We ran rev-vdW-DF2 on boron nitride (space group P-6m2) and found that its unit-cell edge length a is 2.511 Å, its c is 6.479 Å, its D$_{calc}$ is 2.331 g cm⁻³, its average distance from each atom to its closest neighbor is 1.449 Å and its average layer spacing d$_{avg}$ is 3.239 Å. Experiment gives BN (P-6m2) a = 2.504, c = 6.661 Å (α, hexagonal). Experiment gives BN (cubic (β), F-43m) a density of 3480 kg/m³.
When monoclinic Cl8CuFeLi4 (space group C2/m) is calculated with PBEsol, the unit-cell edge length a is 11.30 Å, the unit-cell parameter b is 4.946 Å and the c is 10.35 Å.
We ran r2SCAN on hcp Re (space group P63/mmc) and found that its unit-cell edge length a is 2.758 Å and its c is 4.462 Å. In the lab, it shows a = 2.76, c = 4.46 Å (hexagonal).
When an ultrathin sheet of ordered GaTe$_{0.5}$S$_{0.5}$ is calculated with LDA, the unit-cell edge length a is 3.789 Å, the average distance from each atom to its closest neighbor is 2.444 Å, the thickness excluding van der Waals radii is 4.748 Å and the average distance from Te to its 3 nearest neighbors is 2.579 Å.
When Ge$_7$C (space group P3m1) is calculated with PBEsol, the unit-cell edge length a is 3.823 Å and the c is 12.72 Å.
We ran PBEsol on PtVSi (space group P63/mmc) and found that its unit-cell edge length a is 4.210 Å, its c is 5.305 Å, its D$_{calc}$ is 11.18 g cm⁻³, its average distance from each atom to its closest neighbor is 2.505 Å and its minimum interatomic distance is 2.431 Å.
When Si$_3$CGe$_2$ (space group P3m1) is calculated with PBEsol, the unit-cell edge length a is 3.645 Å and the c is 9.112 Å.
When lead at the gallium position ($\mathrm{Pb_{Ga}}$) in cadmium gallium oxide spinel (on 1 of 8 sublattice sites) is calculated with PBE, the unit-cell edge length a is 8.884 Å, the mean dopant–neighbour distance over the 6 closest atoms is 2.309 Å and the relative change in volume per atom is 4.494 %.
We ran PBE on B$_6$Sb$_5$N (space group P31m) and found that its unit-cell edge length a is 6.141 Å and its c is 5.797 Å.
We ran r2SCAN on Y2TaNbO8 (space group C2) and found that its unit-cell edge length a is 7.022 Å, its unit-cell parameter b is 10.97 Å and its c is 5.072 Å.
When L12 FeNi$_3$ (space group Pm-3m) is calculated with PBEsol, the unit-cell edge length a is 3.490 Å, the D$_{calc}$ is 9.061 g cm⁻³, the average distance from each atom to its closest neighbor is 2.468 Å and the minimum interatomic distance is 2.468 Å. Experiment gives it a = 3.54 Å (L1_2).
When germanium at the arsenic position ($\mathrm{Ge_{As}}$) (next to 4 Ga) in AlGa$_5$P$_3$As$_3$ (space group P1) (on 1 of 9 sublattice sites) is calculated with PBEsol, the unit-cell edge length a is 3.928 Å, the unit-cell parameter b is 7.865 Å, the c is 8.782 Å, the mean dopant–neighbour distance over the 4 closest atoms is 2.401 Å and the relative change in volume per atom is 0.078 %.
When Bi substituting for Pt in SnPtSe4 (space group P-3m1) (1 in 4) is calculated with rVV10, the unit-cell edge length a is 3.935 Å, the c is 11.18 Å, the mean dopant–neighbour distance over the 6 closest atoms is 2.869 Å and the relative change in volume per atom is 3.078 %.
We ran PBE on lead at the niobium position ($\mathrm{Pb_{Nb}}$) in Nb$_2$TaC$_3$ (space group P-3m1) (on 1 of 8 sublattice sites) and found that its unit-cell edge length a is 3.206 Å, its c is 7.833 Å, its mean dopant–neighbour distance over the 6 closest atoms is 2.363 Å and its relative change in volume per atom is 3.476 %.
We ran LDA on NiPtSi$_2$ (space group Pmn2$_1$) and found that its unit-cell edge length a is 3.477 Å, its unit-cell parameter b is 5.300 Å and its c is 5.717 Å.
We ran PBE on corundum-type Ti2O3 (space group R-3c) and found that its unit-cell edge length a is 5.103 Å, its c is 14.02 Å, its D$_{calc}$ is 4.530 g cm⁻³, its average distance from each atom to its closest neighbor is 2.022 Å and its minimum interatomic distance is 2.022 Å. Measurements on it find a = 5.172, c = 13.68 Å and a density of 4.5868 g/cm³ (298 K).
When selenium at the arsenic position ($\mathrm{Se_{As}}$) in AuK$_5$As$_2$ (space group P6$_3$/mmc) (on 1 of 8 sublattice sites) is calculated with PBEsol, the unit-cell edge length a is 5.685 Å, the c is 19.36 Å, the mean shortest interatomic distance from the doping site is 2.570 Å and the relative change in volume per atom is 1.068 %.
When CoLaSi (space group P4/nmm) is calculated with PBE, the unit-cell edge length a is 4.045 Å, the c is 7.363 Å, the D$_{calc}$ is 6.229 g cm⁻³, the average distance from each atom to its closest neighbor is 2.569 Å and the minimum interatomic distance is 2.332 Å. As measured, CoLaSi (P4/nmm) has a = 4.064, c = 7.169 Å (polycrystal, X-ray diffraction).
When RhCo3Ni4Al8 (space group P4/mmm) is calculated with LDA, the unit-cell edge length a is 2.844 Å and the c is 22.56 Å.
When lithium at the zinc position ($\mathrm{Li_{Zn}}$) in ZnMgSiO$_4$ (space group Imma) (on 1 of 4 sublattice sites) is calculated with PBEsol, the unit-cell edge length a is 5.652 Å, the unit-cell parameter b is 5.779 Å, the c is 8.101 Å, the mean dopant–neighbour distance over the 6 closest atoms is 2.093 Å and the relative change in volume per atom is -1.134 %.
We ran PBEsol on silver at the copper position ($\mathrm{Ag_{Cu}}$) in CuPtCo (space group P3m1) (11.1% Ag doping) and found that its unit-cell edge length a is 2.649 Å, its c is 6.305 Å, its mean dopant–neighbour distance over the 12 closest atoms is 2.671 Å and its relative change in volume per atom is 1.377 %.
When zinc at the gallium position ($\mathrm{Zn_{Ga}}$) (site 2 of 2) in Al$_2$GaP$_3$ (space group Cm) (12.5% Zn doping) is calculated with PBE, the unit-cell edge length a is 20.22 Å, the unit-cell parameter b is 3.877 Å, the c is 6.387 Å, the mean dopant–neighbour distance over the 4 closest atoms is 2.381 Å and the relative change in volume per atom is -0.130 %.
We ran PBE on PbGeC2 (space group P3m1) and found that its unit-cell edge length a is 3.501 Å, its c is 5.809 Å, its D$_{calc}$ is 8.181 g cm⁻³, its average distance from each atom to its closest neighbor is 2.067 Å and its average distance from Ge to its 4 nearest neighbors is 2.076 Å.
When Co$_3$Nb (space group P4/mmm) (biaxially strained by -2% in the (001) plane) is calculated with PBE, the unit-cell edge length a is 3.557 Å and the c is 3.700 Å.